First-principles data

* layered perovskite Sr2TiO4, Ag on the Ti site, 1 in every 5 substituted: HSE12s computed energy of the lowest unoccupied state relative to the highest occupied state 1.970 eV, cell spin magnetic moment 1 Bohr magnetons, maximum local spin moment 0.432 Bohr magnetons
* BaCuTeO6 (11-20) in P312, film thickness 10.3 Å: DFT-PBEsol surface energy σ 0.95 J m-2
* TiSnTaS6 in Cm: rVV10 (remark: without LO-TO splitting) ω_max(Γ) 353 cm^-1
* beta-W-type Nb3In, Pb on the In site, 1 in every 8 substituted: PET-OMat-S (machine-learned potential) substitution energy E_sub 0.37 eV
* ScRu3Sn2 in P-3m1, neutral Ru vacancy (next to 6 Ru, 1 Sc and 7 Sn), simulation box of 36 atoms: DFT-r2SCAN (remark: doubtful) DOS within ~0.4 eV of EF 0.360 states/eV per atom
* PtIn2 in Fm-3m, (311) surface, 3.8 Å film: r2SCAN+SOC computed band-gap energy 0.00 eV
* HfPtNiZn in F-43m, neutral Pt-on-Hf antisite, 32-atom cell: DFT-HSE06 DOS within ~0.4 eV of EF 0.431 states/eV per atom
* CdZn5SSe5 in Cm, neutral S on the Se site (site 5 of 5), simulation box of 36 atoms: DFT-PBEsol computed largest spacing between adjacent energy levels near the Fermi level 1.155 eV, computed energy of the lowest unoccupied state relative to the highest occupied state 1.155 eV
* Pd2Pt2Ni4SiGe3 in Pm: DFT-r2SCAN cell volume per atom 13.3 Å3/atom
* ScAuIn (10-10) in P-62m, film thickness 4.4 Å: DFT-r2SCAN DOS within ~0.2 eV of EF 1.048 states/eV per atom
* Na2BaSiSe4 in I-42m, (100) surface, 3.7 Å film: HSE12s electron affinity 3.41 eV
* La4Pt in I4/m, neutral C interstitial, 25-atom cell: MS0 DOS within ~0.4 eV of EF 1.166 states/eV per atom
* Sb6Se4Te5 in C2/m, sheet, 1 layer: PBEsol+D3(BJ) electron affinity 4.70 eV
* stishovite (SiO2) in P42/mnm: DFT-r2SCAN cell volume per atom 7.8 Å3/atom [lab value: volume 7.77 Å³/atom (300 K, diffraction)]
* Zr2Pd3NiAl2 in P3m1: DFT-HSE06 computed band-gap energy 0.00 eV
* CdSn2O2Br2, two-dimensional crystal: DFT-PBEsol ionization energy 5.81 eV